First-principles data

## Ca2Pd2Ag [Immm]
PET-OMAD-S (machine-learned potential) results
bulk modulus B: 70 GPa

## 3C-SiC [F-43m], -1% uniaxial strain along [110]
DFT (PBEsol) results
bulk modulus B: 228 GPa
measured: unstrained SiC (β (cubic), F-43m): bulk modulus = 224 GPa

## Ti2CAs [R-3m]
DFT (PBEsol) results
bulk modulus B: 172 GPa

## NbTaC [P3m1, no. 156], SL with (m, n) = (1, 1)
r2SCAN meta-GGA results
bulk modulus B: 253 GPa

## Cu2ICl [P-4m2, no. 115]
DFT (PBEsol) results
bulk modulus B: 53 GPa

## face-centered cubic Rh
DFT (PBEsol) results
bulk modulus B: 297 GPa
measured: bulk modulus = 270.4 GPa (298 K, isothermal)

## WAlN2 [P3m1]
DFT (PBEsol) results
bulk modulus B: 253 GPa

## L21 GaNi2Ta
DFT (PBEsol) results
bulk modulus B: 215 GPa

## zinc-blende BeS, +1.5% [111] uniaxial strain
DFT (PBEsol) results
bulk modulus B: 94 GPa
measured: unstrained BeS (F-43m): bulk modulus = 105 GPa

## Mg3BPb [Pm-3m, no. 221]
DFT (PBEsol) results
bulk modulus B: 54 GPa

## MoNb [Pm-3m, no. 221]
DFT-LDA results
bulk modulus B: 244 GPa

## ScMg [R-3m, no. 166]
PET-OMAD-S (machine-learned potential) results
bulk modulus B: 47 GPa

## NbHfC2 [P4/mmm, no. 123], SL with (m, n) = (1, 1)
rev-vdW-DF2 results
bulk modulus B: 275 GPa

## Ag7Li [Fm-3m, no. 225]
GFN1-xTB (tight binding) results
bulk modulus B: 94 GPa

## sphalerite-type CdTe, (001) plane strained biaxially by +0.5%
DFT (PBEsol) results
bulk modulus B: 41 GPa
measured: unstrained CdTe (F-43m): bulk modulus = 42.4 GPa

## CsCl-type AgSc
DFT (PBEsol) results
bulk modulus B: 92 GPa

## Sr2NH [R-3m, no. 166], -1.2% [11-20] uniaxial strain
DFT (PBEsol) results
bulk modulus B: 46 GPa

## Mg2K2SbP [Imma, no. 74]
PET-OMAD-S (machine-learned potential) results
bulk modulus B: 24 GPa

## body-centered cubic Na, 4 GPa
DFT-LDA results
bulk modulus B: 23 GPa
measured: Na (Im-3m) at ambient pressure: bulk modulus = 6.5 GPa

## ZnSr2N2 [I4/mmm, no. 139]
DFT (PBEsol) results
bulk modulus B: 72 GPa

## Al4As3P [P-43m, no. 215]
PET-OMAD-S (machine-learned potential) results
bulk modulus B: 71 GPa

## Li2O [Fm-3m, no. 225], 10 GPa
DFT (PBEsol) results
bulk modulus B: 122 GPa
measured: Li2O (anti-fluorite, Fm-3m) at ambient pressure: bulk modulus = 90 GPa

## NaCl-type YS
DFT (PBEsol) results
bulk modulus B: 104 GPa
measured: bulk modulus = 93 GPa

## Al2Li3 [R-3m, no. 166]
PET-OMAD-S (machine-learned potential) results
bulk modulus B: 38 GPa